Computed values

D022 Ni3V | LDA | density of states within about 0.2 eV of the Fermi level: 0.634 states/eV per atom | mean Fermi velocity: 2.851 10⁵ m/s
B2 RuTi (Pm-3m, no. 221), (110)-plane biaxial strain: +3% | GGA-PBEsol | density of states within about 0.2 eV of the Fermi level: 0.259 states/eV per atom | mean Fermi velocity: 6.920 10⁵ m/s | Drude plasma energy (mean over directions): 4.705 eV | resistivity times mean free path, ρλ (mean over directions): 15.52 10⁻¹⁶ Ω m² | energy relative to the unstrained cell: 28.94 meV/atom | mean in-plane stress, positive in tension: 10.45 GPa
B3N2P (I-4m2, no. 119), (100)-plane biaxial strain: +2% | HSE06@PBE | computed smallest direct gap: 2.386 eV
aluminum diboride (P6/mmm, no. 191) | vdW-DF-cx | density of states within about 0.2 eV of the Fermi level: 0.124 states/eV per atom | Drude plasma energy (mean over directions): 8.990 eV | Drude plasma energy (in the basal plane): 8.315 eV | Drude plasma energy (along c): 10.21 eV | resistivity times mean free path, ρλ (mean over directions): 9.080 10⁻¹⁶ Ω m² | resistivity times mean free path, ρλ (in the basal plane): 10.93 10⁻¹⁶ Ω m²
Al3P2As (I-4m2, no. 119) | GGA-PBEsol (remark: doubtful) | mean electron mass: 0.32 m_e
rutile GeO2 (P42/mnm), at 8 GPa | GGA-PBEsol | bulk modulus: 273 GPa; vs lab value: GeO2 (rutile, P42/mnm) at ambient pressure: bulk modulus = 258.85 GPa (293 K, adiabatic, Hill average of single-crystal constants, ultrasonic pulse)
Nowotny–Juza lithium zinc nitride | GGA-PBEsol | Poisson's ratio (Hill average): 0.204 | longitudinal speed of sound in a polycrystal: 7.079 km/s | transverse speed of sound in a polycrystal: 4.315 km/s | elastic Debye temperature: 668.5 K
Zn2STe (P3m1) | GGA-PBEsol | volume: 23 Å³/atom
MnP-type iridium monosilicide (Pnma, no. 62) | r²SCAN | density of states within about 0.2 eV of the Fermi level: 0.352 states/eV per atom
AlMoWTi (F-43m, no. 216) | GGA-PBE (remark: doubtful: it includes the strain energy of another functional's geometry) | energy of formation: -0.1 eV/atom
cesium hexachloroplumbate(IV) (Fm-3m, no. 225), (001)-plane biaxial strain: -1.2% | PET-MAD-S 1.6+D3(BJ) (machine-learned potential) | energy relative to the unstrained cell: 0.754 meV/atom | mean in-plane stress, positive in tension: -0.288 GPa
smithsonite (zinc carbonate) (R-3c, no. 167), P = 2.5 GPa | GGA-PBEsol | bulk modulus: 144 GPa; vs lab value: ZnCO3 (R-3c) at ambient pressure: bulk modulus = 124 GPa
TiPtSi (F-43m) | revTPSS | energy of formation: -0.9 eV/atom
griceite (lithium fluoride) | GGA-PBEsol | mean lattice thermal conductivity at 300 K: 14.34 W/(m K) | mean lattice thermal conductivity at 300 K with a single isotope of each element: 14.43 W/(m K); vs lab value: thermal conductivity = 14.2 W/(m K) (295 K, experimental value quoted from Sirdeshmukh's Alkali Halides handbook)
Ga2InN3 (P3m1, no. 156) | HSE06 | computed smallest direct gap: 1.591 eV
Li2Zn2AsP (P-4m2), 1 + 1 superlattice | LDA | volume: 15 Å³/atom
NaInO2 (R-3m) | PBE+D4 | mean electron mass: 0.27 m_e
TeS3 (R-3c, no. 167) | r²SCAN | volume: 22 Å³/atom
antifluorite sodium selenide | PBE+D3(BJ) | volume: 25 Å³/atom; vs lab value: volume = 26.31 Å³/atom (diffraction)
alpha-Sn (Fd-3m) | GFN1-xTB (tight binding) | volume: 34 Å³/atom; vs lab value: volume = 34.19 Å³/atom (diffraction)
wurtzite gallium nitride (P63mc, no. 186), -1% uniaxial deformation along [0001] | PBEsol on HSE06 bands+SOC | electron mobility at 300 K (mean over directions): 1563 cm²/(V s) | electron mobility at 300 K (along the stress): 1348 cm²/(V s) | electron mobility at 300 K (across the stress, on average): 1671 cm²/(V s) | hole mobility at 300 K (mean over directions): 76.12 cm²/(V s) | hole mobility at 300 K (along the stress): 112.3 cm²/(V s) | hole mobility at 300 K (across the stress, on average): 58.02 cm²/(V s); vs lab value: unstrained GaN (wurtzite, P63mc): electron mobility = 1200 cm²/(V s), hole mobility = 30 cm²/(V s) (highest value)
SrLa3 (Pm-3m) | GGA-PBEsol | density of states within about 0.4 eV of the Fermi level: 1.603 states/eV per atom | shear modulus (Hill average): 13.98 GPa | Young's modulus (Hill average): 34.96 GPa | highest zone-centre vibration of the computed cell: 113.6 cm⁻¹ | energy of mixing from Sr and La in the Fm-3m structure: 133.1 meV/atom | Poisson's ratio (Hill average): 0.250
W2Ti (P-3m1, no. 164) | GGA-PBEsol | density of states within about 0.2 eV of the Fermi level: 1.034 states/eV per atom | mean Fermi velocity: 3.826 10⁵ m/s | Drude plasma energy (mean over directions): 6.076 eV | Drude plasma energy (in the basal plane): 6.181 eV | Drude plasma energy (along c): 5.861 eV | resistivity times mean free path, ρλ (mean over directions): 6.664 10⁻¹⁶ Ω m²
CuRuTi2 (P4mm, no. 99) | r²SCAN | energy of formation: -0.2 eV/atom